crystal & space group & case & theory & remark & result & experimental value \\
\hline
trigonal GeI₂La₂ & P3̄m1, #164 & 2D slab, 2-layer & HISS & - & ionization energy 5.3 eV & - \\
tetragonal Pd₃Pt₁₂Ru & P4/mmm, #123 & gold on the platinum site (site 4 of 5), substituted fraction x = 1/24 & DFT-r2SCAN & - & DOS near EF (about ±0.4 eV) 1.409 states/eV per atom & - \\
Rh2CuSi & Fm-3m & Ni substituting for Cu, 1 in 8 & DFT-r2SCAN & - & ΔE_sub 0.3 eV & - \\
V3W3N4 & P4mm & neutral W vacancy (site 3 of 3), 40-atom cell & HSE12 & - & DOS near EF (about ±0.4 eV) 0.308 states/eV per atom & - \\
tetragonal Pd₉Te₂Ti & P4/mmm, #123 & neutral tellurium vacancy, supercell size: 24 atoms & DFT-PBEsol & - & DOS near EF (about ±0.4 eV) 0.806 states/eV per atom & - \\
SrZn3Ga9 & P-1 & neutral Ga vacancy (next to 10 Ga, 1 Sr and 3 Zn), 26-atom cell, from the pure elements & DFT-HSE06 & doubtful: it includes the strain energy of another functional's geometry & formation enthalpy 0.2 eV & - \\
monoclinic Al₂AsP & C2/m, #12 & germanium on the phosphorus site, substituted fraction x = 1/12 & r2SCAN+SOC & - & DOS near EF (about ±0.4 eV) 0.211 states/eV per atom & - \\
orthorhombic MgN₂Si & Pna2₁, #33 & vanadium on the silicon site, substituted fraction x = 1/8 & DFT-HSE06 & doubtful & calculated largest gap near EF 2.834 eV & undoped MgN2Si (wurtzite-type superstructure, orthorhombic, Pna21): band gap = 5.6 eV (powder, X-ray absorption and emission spectroscopy) \\
Au3CuIn2Sn6 & P-3m1 & (10-10) surface, 3.8 Å film & DFT-PBEsol & - & DOS near EF (about ±0.2 eV) 0.623 states/eV per atom & - \\
cubic Al₂BRh₆(111) surface & Fm3̄m, #225 & 9.0 Å slab & r2SCAN+SOC & doubtful & DOS near EF (about ±0.2 eV) 0.645 states/eV per atom & - \\
FeCoPd4Ni5 & Cm & - & DFT-HSE06 & doubtful: the cells may be in different spin or electronic states, so their differences needn't come from the stated change & DOS near EF (about ±0.4 eV) 0.330 states/eV per atom; degree of spin polarisation around EF -31.57 %; excess enthalpy over a mechanical mixture of C2/m Co₂Pd₄Ni₅ and C2/m Fe₂Pd₄Ni₅ -8.586 meV atom⁻¹ & - \\
monoclinic Nb₄NiRu₅ & C2/m, #12 & - & DFT-PBEsol & - & mean atomic volume 15 Å³ per atom & - \\
orthorhombic Al₁₃Ga₉Sr₆Zn₂ & C222, #21 & two widely spaced dopants & HISS & doubtful: it includes the strain energy of another functional's geometry & E(pair) − E(isolated defects) 0.085 eV & - \\
Fe3Al2Si & P63/mmc & - & DFT-PBEsol & - & total magnetic moment per atom 0.7 μ_B/atom & - \\
CaMgP2Se6 & R3 & - & HSE06+D3 & - & calculated band gap 3.2 eV & - \\
wakefieldite (O₄VY) & - & iridium on the vanadium site, substituted fraction x = 1/6 & DFT-HSE06 & - & lattice constant a 7.136 angstrom; c 6.325 angstrom; doped-site bond distance d_avg, averaged over the 4 nearest neighbours 1.827 angstrom; per-atom volume change ΔV/V0 1.358 % & - \\